| compound | space group | case | theory | remark | result | experiment |
|---|---|---|---|---|---|---|
| LiCuO2 | C2/m | - | PBE | doubtful: it includes the strain energy of another functional's geometry | heat of formation -1.09 eV per atom | - |
| orthorhombic Ba3ZrTi2O9 | Pmm2, no. 25 | - | rigid-ion Morse (force field) | doubtful | volume per atom 13.5 A^3/atom | - |
| CrNbS2Se2 | P2/m | - | LDA | - | magnetization M 0.37 Bohr magnetons per atom | - |
| trigonal HfO2 | P-3m1, no. 164 | +5.4% shear strain between [11-20] and [0001] | PBE+D3(BJ) | - | mean distance to the closest neighbouring atom 2.098 Å; shortest Hf–X distance (X in the first shell) 2.098 Å; longest Hf–X distance (X = first-shell neighbor) 2.099 Å | - |
| monoclinic Y2TaNbO8 | C2, no. 5 | -3% uniaxial strain along [010] | MACE-MPA-0 (machine-learned potential) | - | strain energy Es 6.534 meV atom⁻¹; uniaxial normal stress (compression negative) -5.654 GPa | - |
| TaTi3Si4 | Pm | - | PET-MAD-S 1.6 (machine-learned potential) | - | volume per atom 14.8 A^3/atom | - |
| orthorhombic Ru5Si3 | Pbam, no. 55 | -1.2% uniaxial strain along [001] | LDA | - | volume per atom 12.6 A^3/atom | - |
| trigonal CdHgZnS3 | P3m1, no. 156 | -2% biaxial strain in the (0001) plane | PBE | - | unit cell dimension a 4.007 Å; cell parameter along the c axis 10.24 Å; theoretical density 5.534 g/cm^3; mean distance to the closest neighbouring atom 2.450 Å; shortest Zn–X distance (X in the first shell) 2.340 Å; longest Zn–X distance (X = first-shell neighbor) 2.422 Å | - |
| tetragonal SrPbTi2O6 | P4/mmm, no. 123 | on the lattice of SrPbSn2O6 | PBE | doubtful | mh* (harmonic average over directions) 1.651 m₀ | - |
| orthorhombic HfSi2 | Fddd, no. 70 | - | AM05 | - | Debye temperature from elastic constants 486.6 K | - |
| tetragonal AuCdSb3 | I4mm, no. 107 | - | LDA | doubtful | DOS near EF (about ±0.2 eV) 0.517 states/eV per atom | - |
| tetragonal MgH2 | - | at 16 GPa | PBE | - | volume per atom 8.2 A^3/atom | MgH2 (P42/mnm) at ambient pressure: volume 10.27 Å³/atom (diffraction) |
| TiW | Cmmm | -1.5% uniaxial strain along [010] | PBEsol | without LO-TO splitting | highest optical phonon frequency at Γ 242 1/cm | - |
| Sb2STe2 | R3m | - | PET-OMat-S+D3(BJ) (machine-learned potential) | - | elastic constant C44 20.74 GPa; Voigt-Reuss-Hill Poisson ratio ν_VRH 0.182 | - |
| hexagonal Mn3Sn | P63/mmc, no. 194 | no spin | LAK | - | DOS near EF (about ±0.2 eV) 2.346 states/eV per atom; E − EFM (FM-initialized reference) 1611 meV per Mn atom | - |
| MnFePdNi5 | Amm2 | - | AM05 | doubtful: it includes the strain energy of another functional's geometry | heat of formation -0.04 eV per atom | - |